Calculated properties

At the PBE+D3(BJ) level, WSeTe (R3m, rhombohedral) shows a calculated smallest direct gap of 1.447 eV.
According to PBE+D3(BJ), ordered WS0.5Se1.5 (P3m1, trigonal) (uniaxial strain ε = +1% along [1-100]) has a calculated smallest direct gap of 1.264 eV.
At the PBE level, AgCuBr2 (P3m1) (+1% biaxial strain in the (0001) plane) shows a mean atomic volume of 27 Å3/atom.
According to PBE, NiPdSi2 (Pmn21, orthorhombic) (uniaxial [010] strain of +2.4%, laterally clamped) has an average DOS within approximately ±0.2 eV of the Fermi level of 0.263 states/eV per atom.
At the HSE06 level, Y2OTe2 (P-6m2, hexagonal) (uniaxial strain ε = +1% along [0001]) shows a calculated smallest direct gap of 1.494 eV.
According to LDA+SOC, a 2D sheet of PdTe2 (strained +2% along both in-plane axes) has an orientationally averaged effective hole mass (harmonic average) of 0.889 m_e.
According to PBEsol, 4H-ZnS (initial space group P63mc, form 2) has a calculated smallest direct gap of 2.051 eV. Experimentally, ZnS (P63mc) has a band gap of 3.85 eV (4H).
According to MACE-MPA-0 (machine-learned potential), CuNi2O4 (Fd-3m) (+0.8% biaxial strain in the (001) plane) has a strain energy Es of 0.424 meV per atom and a mean biaxial stress (tension positive) of 0.812 GPa.
According to PBE, In2YN3 (Immm, orthorhombic) has a G_VRH of 87.56 GPa and an isotropic Young's modulus in the Voigt–Reuss–Hill (VRH) scheme of 221.1 GPa.
At the PBEsol level, InGa2P3 (P3m1, trigonal) (-1.5% equibiaxial strain in (0001)) shows a mean atomic volume of 21 Å3/atom.
According to PET-OMAD-S (machine-learned potential), ordered In0.5Ga0.5Sb (P3m1, trigonal) has an enthalpy of formation of -0.1 eV/atom.
At the MACE-MPA-0 (machine-learned potential) level, VNbTi2O8 (Cmm2, orthorhombic) shows a mean atomic volume of 11 Å3/atom.
According to optB88-vdW, ordered PbS0.2Se0.4Te0.4 (R3m, rhombohedral) has a mean atomic volume of 32 Å3/atom.
According to PBE, ordered W0.25Mo0.75Se2 (P-6m2, hexagonal) (remark: doubtful: it includes the strain energy of another functional's geometry) has an enthalpy of formation of -0.6 eV/atom.
According to PET-OMAD-S (machine-learned potential), ordered ZnS0.5Se0.5 (F-43m, cubic) has an enthalpy of formation of -0.7 eV/atom.
According to rev-vdW-DF2, ordered Sn0.25Ge0.75Se (Pm, monoclinic) (+1.5% equibiaxial strain in (001)) has a unit-cell parameter a of 4.482 Å, a lattice parameter b of 4.023 Å, a c of 11.13 Å, a theoretical density of 5.396 g/cm^3, a mean nearest-neighbor separation of 2.614 Å and a minimum distance from Sn to its nearest neighbors of 2.794 Å.
According to r2SCAN, Hf (Im-3m, cubic) has a mean atomic volume of 22 Å3/atom. Experimentally, Hf (P63/mmc) has a volume of 22.35 Å³/atom (diffraction).
According to PW91, Ga2BAs2Sb (Cm, monoclinic) (remark: doubtful: it includes the strain energy of another functional's geometry) has an enthalpy of formation of 0.0 eV/atom.
At the PBE+D4 level, ordered CuAlS1.5Se0.5 (C2, monoclinic) shows an orientationally averaged effective hole mass (harmonic average) of 0.564 m_e.
According to r2SCAN, NaAuC2N2 (R-3) has a mean atomic volume of 17 Å3/atom.
According to PBE, R8 Si (uniaxial strain ε = -0.5% along [0001]) has a mean atomic volume of 18 Å3/atom. Experimentally, unstrained Si (Fd-3m) has a volume of 20.02 Å³/atom (298 K, diffraction).
At the PBEsol level, ordered In0.5Al0.5SnO3 (R3, rhombohedral) shows a mean atomic volume of 12 Å3/atom.
According to PBEsol, InGaAlAs3 (P1) has an effective mass of electrons of 0.04 m_e.
According to MACE-MPA-0 (machine-learned potential), Heusler CuRh2Sn (Fm-3m) has an enthalpy of formation of -0.4 eV/atom.